Computed values

Compound & Symmetry & experimental value & Theory & Remark & Result \\
\hline
double perovskite Ba$_2$Gd$_2$Co$_4$O$_{11}$ & - & - & r2SCAN meta-GGA & - & net magnetic moment 0.23 μB/atom \\
Zr$_5$GaSb$_3$ & P6$_3$/mcm, no. 193 & - & r2SCAN meta-GGA & - & formation energy -0.87 eV/atom \\
BaCrSb$_3$ & Cmcm, no. 63 & - & DFT (PBE) & - & formation energy -0.34 eV/atom \\
Mn$_4$Ir$_4$H & P4/mmm, no. 123 & - & r2SCAN meta-GGA & - & volume 12.4 Å³/atom \\
orthorhombic ZnGeN2 & Pna21 & - & derived from the RPA on formation and cohesion (on PBEsol's orbitals) & - & formation energy per N atom by the RPA -0.57 eV \\
HgMo6Se8 & R-3 & - & r2SCAN meta-GGA & the magnetic order is undecided & largest atomic moment 0.16 μB; magnetisation 0.06 T; size of the spin polarisation at Fermi level 8 %; lead of parallel spins over the best other order 2 meV per magnetic atom \\
CsRbNiO3 & Ama2 & - & r2SCAN meta-GGA & - & largest atomic moment 1.79 μB; magnetisation 0.00 T; lead of parallel spins over the best other order -326 meV per magnetic atom \\
c-TiS$_2$ & - & TiS2 (1T, P-3m1): band gap = 0.17 eV & HSE06 hybrid DFT & - & calculated band gap 0.18 eV \\
La2NiIrO6 & P21/c & - & r2SCAN meta-GGA & - & largest atomic moment 1.62 μB; magnetisation 0.28 T; size of the spin polarisation at Fermi level 98 %; lead of parallel spins over the best other order 8 meV per magnetic atom \\
TlBiSe$_2$ & Fd-3m, no. 227 & - & r2SCAN+rVV10 & - & calculated band gap 0.23 eV \\
Ba$_3$Fe$_8$Ge$_2$As$_6$ & Amm2, no. 38 & - & DFT (PBE) & - & largest atomic moment 2.03 μB; magnetisation 0.00 T; size of the spin polarisation at Fermi level 0.0 %; lead of parallel spins over the best other order -35 meV per magnetic atom \\
CsAgLaBrCl$_4$ & Ima2, no. 46 & - & r2SCAN+rVV10 & - & energy above competing phases 52 meV/atom \\
RbV$_2$O$_5$ & Cc, no. 9 & - & r2SCAN meta-GGA & - & net magnetic moment 0.00 μB/atom \\
Cs5Rb2Fe2F11 & Cmmm & - & r2SCAN+U & - & formation energy -2.79 eV/atom \\
LiCaSb & F-43m & - & HSE06 hybrid DFT & - & calculated least direct gap 1.98 eV; density 3.78 g/cm³; energy above competing phases 173 meV/atom \\
Ta$_3$B$_2$ & P4/mbm, no. 127 & - & DFT (PBE) & - & net magnetic moment 0.00 μB/atom \\
Na$_2$ThTeO$_6$ & P2$_1$, no. 4 & - & r2SCAN meta-GGA & - & density 6.21 g/cm³; energy above competing phases 30 meV/atom; cohesive energy 5.06 eV/atom \\
BaCuAl$_4$Ge$_2$ & P4/mmm, no. 123 & - & r2SCAN meta-GGA & - & net magnetic moment 0.00 μB/atom \\
RbMn$_2$HTe$_2$ & P4/mmm, no. 123 & - & r2SCAN+rVV10 & - & bulk modulus 32 GPa \\
Ag3SO4 & Fm-3m & - & r2SCAN+D4 & - & density 6.42 g/cm³; energy above competing phases -40 meV/atom \\
Pd$_2$Tl & P6$_3$/mmc, no. 194 & - & r2SCAN meta-GGA & - & density 13.21 g/cm³; energy above competing phases 45 meV/atom; cohesive energy 3.64 eV/atom; states at Fermi level 0.32 per eV per atom \\
RbCl$_3$ & Pa-3, no. 205 & - & r2SCAN meta-GGA & - & density 2.41 g/cm³; energy above competing phases 13 meV/atom; cohesive energy 2.37 eV/atom \\
Fe$_7$PdN & I-4m2, no. 119 & - & r2SCAN meta-GGA & - & volume 11.8 Å³/atom \\
UAuBi$_2$ & P4/nmm, no. 129 & saturation moment per atom = 0.3125 μB (1.8 K, spontaneous magnetization along the easy axis) & r2SCAN meta-GGA & - & net magnetic moment 0.00 μB/atom \\
K4WO4Te & Cm & - & HSE06 hybrid DFT & - & calculated band gap 2.98 eV \\
KCeAuS$_3$ & Cmcm, no. 63 & - & r2SCAN+rVV10 & - & calculated band gap 0.97 eV \\
NaAcTe2 & Fm-3m & - & DFT (PBE) & - & formation energy -1.27 eV/atom \\
SrPbP$_2$Se$_6$ & P2$_1$, no. 4 & - & r2SCAN+rVV10 & - & net magnetic moment 0.00 μB/atom \\
V$_3$O$_7$ & P6$_3$/m, no. 176 & V3O7 (C2/c): density = 3.46 g/cm³ (single crystal, macroscopic density) & r2SCAN+U & - & density 2.84 g/cm³; energy above competing phases 46 meV/atom; states at Fermi level 0.15 per eV per atom \\
W4CoB2P & I4/mcm & - & a learned potential, which relaxed it where DFT didn't & - & volume, as a learned potential alone relaxes it 11.69 Å³ per atom; formation energy, as a learned potential alone relaxes it -0.264 eV per atom; energy above rivals, as a learned potential alone relaxes it 99 meV per atom \\
FeCo$_2$Ir$_5$ & C2/m, no. 12 & - & r2SCAN meta-GGA & - & largest atomic moment 3.22 μB; magnetisation 0.00 T; size of the spin polarisation at Fermi level 0.0 %; lead of parallel spins over the best other order -62.9 meV per magnetic atom \\
MoIBr$_2$ & Cmcm, no. 63 & - & r2SCAN+U+rVV10 & - & calculated band gap 2.42 eV \\